Calculated properties

| Formula | Space group | System | measured | Functional | Remark | Result |
|---|---|---|---|---|---|---|
| PuOs2 | No. 227 | - | - | r2SCAN | doubtful | DOS within ~0.2 eV of EF 1.687 states/eV per atom; spin polarization around the Fermi energy 49.37 %; maximum atom-resolved spin moment 4.745 Bohr magnetons |
| LiVPtZn | No. 216 | - | - | N12 | - | mean atomic volume 13 Å3/atom |
| Ta5Cr4 | I4/mmm | -1% biaxial strain in the (110) plane | - | SevenNet-l3i5 (machine-learned potential) | - | strain-induced change in total energy 1.913 meV/atom; ⟨σ∥⟩ (tension positive) -2.053 GPa |
| VTe2 (vanadium(IV) telluride) | No. 205 | - | - | LDA | - | isotropic aggregate VS 2.473 km s⁻¹; θD from elastic constants 283.3 K |
| 1T-niobium disulphide | - | under uniaxial strain of -1.5% in the [0001] direction | unstrained NbS2 (phase not stated): band gap = 0 eV (a metal, no gap) | HSE06+D3(BJ) | - | calculated bandgap 0.0 eV |
| La2Zr2O7 (lanthanum zirconium oxide) | No. 227 | ε_biax = +1% in the (001) plane | unstrained La2Zr2O7 (Fd-3m): volume = 14.26 Å³/atom (diffraction) | CHGNet 0.3.0 (machine-learned potential) | - | mean atomic volume 15 Å3/atom |
| C2Cl4N3P | No. 63 | under uniaxial strain of -2% in the [001] direction | - | LDA | doubtful | directionally averaged hole effective mass (harmonic mean) 2.255 m_e |
| K2Ga2IBr5 | No. 1 | - | - | PBEsol | - | directionally averaged hole effective mass (harmonic mean) 0.823 m_e; GH 5.12 GPa; Hill Young's modulus EH 13.59 GPa; ν_VRH 0.326; polycrystalline longitudinal elastic wave velocity vl 2.295 km s⁻¹ |
| PdS2Br6 | No. 2 | keeping the PdSe2Br6 lattice | - | r²SCAN+D3(BJ) | - | calculated smallest direct gap 1.516 eV |
| Rh4NiCu | No. 156 | under uniaxial strain of -0.8% in the [0001] direction | - | SCAN+rVV10 | - | magnetic moment per atom 0.4 Bohr magnetons per atom |
| SnTiBr6 | No. 12 | - | - | r²SCAN+D3(BJ) | doubtful | effective mass of electrons 0.86 m_e |
| W2ReS6 | No. 187 | - | - | rVV10 | - | DOS within ~0.2 eV of EF 0.445 states/eV per atom |